Formula, Space group, Case, Theory, Remark, Result, measured
tetragonal IrCo5Ni, #107, "substitutional gold on the iridium site (Au_Ir), 1 out of 5", r2SCAN+rVV10, -, density of states within about 0.4 eV of the Fermi level 0.908 states/eV per atom; spin polarisation near the Fermi level -56.75 %; net spin moment of the cell 52.84 μB; largest spin moment on one atom 2.014 μB, -
monoclinic Ti3Mo4RuN8, #8, -, r2SCAN+D3(BJ)+SOC, -, density of states within about 0.4 eV of the Fermi level 0.342 states/eV per atom, -
trigonal Sn3PtS6Se2, #156, "substitutional antimony on the selenium site (Sb_Se) (next to 3 Pt), 1 out of 6", r2SCAN+D3(BJ), -, substitution energy 1.02 eV, -
La2SeSTe4, Amm2, "sheet, 1 layer", r2SCAN, -, density of states within about 0.2 eV of the Fermi level 0.161 states/eV per atom, -
triclinic SiAsS, #2, -, rev-vdW-DF2, -, energy of formation -0.34 eV/atom, -
monoclinic La2CrO6 (001), #15, d_slab = 4.0 Å, PBEsol, -, ionization energy 5.40 eV, -
monoclinic Cu2InAlS2Se2 (100), #5, d_slab = 8.3 Å, PBEsol, -, electron affinity 3.91 eV, -
CsAgTeCl6, P312, "(11-20) surface, 10.4 Å film", r2SCAN, -, ionization energy 6.43 eV, -
tetragonal Ba2CrO3F (100), #129, d_slab = 7.9 Å, HSE06, -, mean distance to the nearest neighbour 2.172 Å; distance between the film's outermost nuclei 6.019 Å; shortest distance between two atoms 1.811 Å, -
hexagonal Ni2Mo3O8, #186, "substitutional bismuth on the nickel site (Bi_Ni) (6-fold site), 1 out of 4", r2SCAN, "doubtful: the cells may differ in a second way, such as a distortion that only some of them made, so their differences needn't come from the stated change", theoretical widest gap near the Fermi level 0.501 eV; theoretical gap between filled and empty levels 0.000 eV, "undoped Ni2Mo3O8 (polar hexagonal A2Mo3O8 (kamiokite type), P63mc): band gap 1.7 eV (single crystal, optical transmittance)"
tetragonal Ba2V5O9, #123, -, LDA, -, density of states within about 0.4 eV of the Fermi level 0.402 states/eV per atom, -
monoclinic TiVO4 (001), #12, d_slab = 6.2 Å, PBEsol, -, work function 5.45 eV, -
Ta2NbAl9, I4/mmm, "neutral Al-on-Nb antisite, 48-atom cell", PBEsol, -, density of states within about 0.4 eV of the Fermi level 0.270 states/eV per atom, -
MnSi2, I4/mmm, "(001) surface, 14.6 Å film", r2SCAN, doubtful, work function 4.84 eV, -
Sc6As2S, C2/m, "(010) surface, 5.6 Å film", r2SCAN, -, mean distance to the nearest neighbour 2.622 Å; distance between the film's outermost nuclei 4.000 Å; shortest distance between two atoms 2.464 Å, -
rhombohedral Al4N2PAs, #160, "neutral phosphorus on the arsenic site (P_As), 32-atom host supercell", LAK, -, density of states within about 0.4 eV of the Fermi level 0.049 states/eV per atom, -
monoclinic Ge4SSe3, #6, -, r2SCAN+rVV10, -, energy of formation -0.23 eV/atom, -
Sc2ZrIn, -, "slab cut parallel to the (100) plane, ~13 Å thick ({110} of the parent tetragonal lattice)", HISS, -, density of states within about 0.2 eV of the Fermi level 1.193 states/eV per atom, -
Sc2IrAg, P4/mmm, "Pb substituting for Ag, 1 in 8", r2SCAN+SOC, doubtful: it includes the strain energy of another functional's geometry, substitution energy 0.24 eV, -
cubic HfRhCuAl (110), #216, d_slab = 6.6 Å, r2SCAN, -, density of states within about 0.2 eV of the Fermi level 0.513 states/eV per atom, -
orthorhombic Ba2CaF6 (010), #71, d_slab = 11.9 Å, r2SCAN-L, doubtful: it includes the strain energy of another functional's geometry, surface energy 1.31 J/m2, -
monoclinic As2Se3, #12, -, r2SCAN+rVV10, -, lattice constant a 13.67 Å; lattice constant b 3.735 Å; lattice constant c 9.493 Å; β of the conventional cell 94.80 °, "a = 13.37, b = 3.73, c = 9.31 Å (powder, diffraction, on the paper's own axes)"
Al2Cu, -, "slab cut parallel to the (010) plane, t_film ≈ 8 Å, surface ∥ parent {110}_cubic", MS-B86bl, -, work function 4.17 eV, -
orthorhombic ScPtGaAl (010), #36, d_slab = 9.7 Å, HISS, -, theoretical band gap 0.00 eV, -